Calculated properties

germanium disulfide (GeS2) (I-42d) by evGW@r²SCAN => calculated largest E_g near the Fermi energy 4.438 eV, calculated highest occupied to lowest unoccupied eigenvalue gap 4.438 eV; vs lab value: GeS2 (phase not stated): band gap = 3.4 eV
B5P2AsSb2 (Imm2), Si_Sb (site 1 of 2), 1-in-10 replacement by HSE06 => calculated largest E_g near the Fermi energy 0.975 eV, calculated highest occupied to lowest unoccupied eigenvalue gap 0.000 eV
cadmium sulfide (CdS) (Pmmn), Cl_S (site 1 of 2), 1-in-12 replacement by HSE06 => calculated largest E_g near the Fermi energy 1.885 eV, calculated highest occupied to lowest unoccupied eigenvalue gap 0.000 eV; vs lab value: undoped CdS (wurtzite, P63mc): band gap = 2.5 eV
KN2O2SF5 (P21/m), H_O (2-fold site), 1-in-8 replacement by LC-ωPBE => calculated largest E_g near the Fermi energy 8.113 eV, calculated highest occupied to lowest unoccupied eigenvalue gap 8.113 eV, net magnetic moment of the simulation cell (spin only) 1 μB, maximum local spin moment 0.494 μB
Rb2SiAs2 (Ibam) by r2SCAN => calculated largest E_g near the Fermi energy 1.345 eV, calculated highest occupied to lowest unoccupied eigenvalue gap 1.345 eV
CaCu3Sn4O12 (Im-3), neutral Vac_Cu, 40-atom supercell by LDA (remark: doubtful: the run may have ended in a false, metastable or unconverged electronic or spin state) => calculated largest E_g near the Fermi energy 0.534 eV, calculated highest occupied to lowest unoccupied eigenvalue gap 0.000 eV
ordered In0.375Ga0.625P (Amm2), Si_P (site 1 of 5), 1-in-16 replacement by HSE06 => calculated largest E_g near the Fermi energy 1.291 eV, calculated highest occupied to lowest unoccupied eigenvalue gap 0.000 eV
LiSrP (P-6m2) by PBEsol+D3(BJ) => calculated largest E_g near the Fermi energy 0.734 eV, calculated highest occupied to lowest unoccupied eigenvalue gap 0.734 eV
KBa2TlI6 (R3) by DSH => calculated largest E_g near the Fermi energy 5.954 eV, calculated highest occupied to lowest unoccupied eigenvalue gap 5.954 eV
MgBeZn2O4 (I-42m), neutral Zn vacancy, 40-atom cell by PBEsol => calculated largest E_g near the Fermi energy 2.182 eV, calculated highest occupied to lowest unoccupied eigenvalue gap 0.000 eV
ordered ZnS0.75Te0.25 (Cm), neutral O_i, 32-atom supercell by GW (G0W0@PBEsol) => calculated largest E_g near the Fermi energy 1.802 eV, calculated highest occupied to lowest unoccupied eigenvalue gap 1.802 eV
ordered Mg0.5Cd0.25Zn0.25O (P-4m2) by HSE06 => calculated largest E_g near the Fermi energy 2.929 eV, calculated highest occupied to lowest unoccupied eigenvalue gap 2.929 eV
BaLaNO (R3m), Sr_La, 1-in-7 replacement by HSE06 => calculated largest E_g near the Fermi energy 1.745 eV, calculated highest occupied to lowest unoccupied eigenvalue gap 0.000 eV, maximum local spin moment 0.120 μB
tilasite (CaMgAsO4F), Sb_As, 1-in-4 replacement by PBEsol => calculated largest E_g near the Fermi energy 3.591 eV, calculated highest occupied to lowest unoccupied eigenvalue gap 3.591 eV
Cd4Zn3S6Se (R3m), neutral S vacancy (site 5 of 6), 42-atom cell by HSE06 => calculated largest E_g near the Fermi energy 1.646 eV, calculated highest occupied to lowest unoccupied eigenvalue gap 1.646 eV
RuAl2 (I4/mmm) by HSE06 => calculated largest E_g near the Fermi energy 0.443 eV, calculated highest occupied to lowest unoccupied eigenvalue gap 0.443 eV; vs lab value: RuAl2 (Fddd): band gap = 0.3 eV (polycrystal, 95% dense, Arrhenius fit of resistivity above 500 K)
zircon (ZrSiO4), Zr-site vanadium, 1-in-8 replacement by PBEsol (remark: doubtful) => calculated largest E_g near the Fermi energy 1.566 eV; vs lab value: undoped ZrSiO4 (body-centred tetragonal, I41/amd): band gap = 6.5 eV (approximate)
AgGeAsO5 (C2/c) by DD-RSH-CAM => calculated largest E_g near the Fermi energy 4.077 eV, calculated highest occupied to lowest unoccupied eigenvalue gap 4.077 eV
BaPtAs2O8 (C2/m), neutral Ar_i, 36-atom supercell by DD-RSH-CAM => calculated largest E_g near the Fermi energy 5.464 eV, calculated highest occupied to lowest unoccupied eigenvalue gap 5.464 eV
La4Ti3O12 (R-3), Sn substituting for La (6-fold site), 1 in 8 by optPBE-vdW => calculated largest E_g near the Fermi energy 1.641 eV, calculated highest occupied to lowest unoccupied eigenvalue gap 0.246 eV; vs lab value: undoped La4Ti3O12 (R-3): band gap = 3.95 eV (powder, diffuse reflectance onset)
NaAgO (Cmme), neutral Na vacancy, 24-atom cell by HSE06 => calculated largest E_g near the Fermi energy 1.987 eV, calculated highest occupied to lowest unoccupied eigenvalue gap 0.000 eV
KZnSb (P-6m2) by r2SCAN => calculated largest E_g near the Fermi energy 0.875 eV, calculated highest occupied to lowest unoccupied eigenvalue gap 0.875 eV
mcbirneyite (copper(II) orthovanadate), Bi_Cu (4-fold site), 1-in-6 replacement by vdW-DF-C09 => calculated largest E_g near the Fermi energy 1.137 eV, calculated highest occupied to lowest unoccupied eigenvalue gap 0.000 eV; vs lab value: undoped Cu3V2O8 (P-1): band gap = 2.18 eV (powder, diffuse reflectance)
ZrTiSnS6 (P3m1), Sc_Ti, 1-in-4 replacement by HSE03 (remark: doubtful) => calculated largest E_g near the Fermi energy 0.947 eV, net magnetic moment of the simulation cell (spin only) 0.500 μB, maximum local spin moment 0.072 μB